At the VASP (PBEsol with hybrid band edges) level, SnSe with 35% SnS, doped with 10^17 cm⁻³ Na, grown at 480 °C with anion share 1 (remark: in holes, at the solubility limit) shows a log10 of the doping limit per cubic centimeter of 20.07. At the r²SCAN level, CsLiWO4 (cesium lithium tungstate) (F-43m, No. 216) shows a DOS effective mass of electrons mde of 0.57 m0, a smallest principal value of the conduction-band effective mass tensor of 0.58 m0, a heaviest principal electron mass of 0.58 m0, a splitting between the lowest and next conduction bands at the conduction band minimum of 0.71 eV, a DOS effective mass md* for holes of 16.47 m0 and a hole effective mass in the lightest direction of 3.85 m0. At the r2SCAN+D4 level, Mo2SeS3 (P3m1, No. 156) shows a D_calc of 5.41 g/cm^3 and an energy relative to the most stable decomposition products of 7 meV atom⁻¹. According to r²SCAN, Li2SrTiS4 (I-42m, No. 121) has a D_calc of 2.67 g/cm^3, an energy relative to the most stable decomposition products of 38 meV atom⁻¹ and a cohesive energy Ec of 4.42 eV/atom. According to our DFT code (PBEsol), Al2O3: the α-Al2O3(0001) surface with 2 Cl and 2 H added, and 1 O removed, structure ce1a24 has a net change in energy since the start of -0.78 eV. At the r²SCAN level, CsMoTeO6 (C2) shows a D_calc of 5.13 g/cm^3, an energy relative to the most stable decomposition products of 22 meV atom⁻¹ and a cohesive energy Ec of 4.62 eV/atom. According to r²SCAN, DyGa3Te4 (P2/m) (remark: 4f levels left out) has a calculated E_gap of 0.20 eV. According to r²SCAN, YRe2BC (Cmcm, No. 63) has a volume per atom of 13.7 Å³/atom. At the r²SCAN level, SnSi10N12 (I-43m, No. 217) shows a calculated E_gap of 4.27 eV. According to HSE, Li2PdF4 (P21/c) has a calculated direct gap Eg^dir of 2.68 eV. At the r2SCAN+rVV10 level, orthorhombic mercuric oxide shows a volume per atom of 16.0 Å³/atom. Experiment gives it a volume of 16.07 Å³/atom (diffraction). At the DFT-LDA level, Ta4N5 (I4/m) (compare: mixture) shows a LDA equilibrium volume of 10.81 Å³/atom and an E_form calculated within the LDA of -1.475 eV/atom. At the r²SCAN level, the CsW2As2 (001) surface (I4/mmm, No. 139) (another cut) shows a surface energy σ of 0.86 J/m^2. According to VASP (PBE, half hole), F–Si–NH–Si(O)(O)–F dimers at −1% strain has a ΔBE(O 1s) of -0.54 eV and a left-atom Si 2p core level shift of 1.82 eV. According to the study of a defect (r2SCAN, against HSE06's band edges), interstitial H in CaY2S4 (Fd-3m) has a ΔHf of the defect at EF = E_VBM + Eg/2 in its most favorable growth limit of 1.06 eV. According to optB86b-vdW, Cs2GeI4 (I4/mmm) has a magnetic moment per atom of 0.00 μB per atom.